First-principles data

Q: What does r2SCAN meta-GGA give for buetschliite (K2CaC2O6) (+3% biaxial strain in the (0001) plane)?
A: The atomic volume is 14.1 Å³/atom.
Experiment gives unstrained K2CaC2O6 (R-3m) a volume of 13.83 Å³/atom (diffraction).

Q: What does r2SCAN meta-GGA give for VWO5 [#107]?
A: The atomic volume is 16.5 Å³/atom.

Task: estimate the PET-OMat-S (machine-learned potential) result for rhombohedral Al4C3 [R-3m] (-1.6% biaxial strain in the (0001) plane).
Answer: atomic volume 11.3 Å³/atom
In the lab, unstrained Al4C3 (R-3m) shows a volume of 11.42 Å³/atom (diffraction).

Q: What does r2SCAN meta-GGA give for Tl3Cu5O4 [#5]?
A: The atomic volume is 18.1 Å³/atom.